Simulation summary

Li₂FeTiO₄ (Cm, #8) by r2SCAN+U => volume 9.2 Å³/atom
ZnAlAsS (Pca2₁, #29) by r2SCAN => volume 21.2 Å³/atom
Cu₂HgSiSe₄ (Pmn2₁, #31) by HSE06 => volume 22.8 Å³/atom
Ba₄CaCrSi₈B₄O₂₈ (Fmm2, #42) by PBE0 => volume 13.3 Å³/atom
YHf₅N₆ (C2/m, #12) by r2SCAN => volume 12.0 Å³/atom
UCrC2 (Pnma) by r2SCAN => volume 11.7 Å³/atom
SrBe₈Cd₇Sn₁₆P₃₂ (P-4, #81) by r2SCANh => volume 22.7 Å³/atom
ZrFeIr (Imma, #74) by r2SCAN => volume 15.9 Å³/atom
K₄UO₅ (P-1, #2) by HSE06 => volume 18.2 Å³/atom
Zr₂Zn₂Al (I4/mmm, #139) by r2SCAN => volume 17.7 Å³/atom
Li₅Fe₃Ti₂O₁₀ (P-1, #2) by r2SCAN+U => volume 9.3 Å³/atom
cubic magnesium phosphide by r2SCAN+rVV10 => volume 21.5 Å³/atom; vs expt.: volume 21.65 Å³/atom (diffraction)
Ni₃RhSi₄ (P2₁/m, #11) by r2SCAN => volume 12.4 Å³/atom
Ca₄HfN₄ (P-1, #2) by r2SCAN => volume 16.8 Å³/atom
AuPb₄ (Ccce, #68) by r2SCAN => volume 29.1 Å³/atom
Ge₇Sb₂Te₁₀ (R3m, #160), spin-unpolarized by r2SCAN+rVV10 => volume 28.6 Å³/atom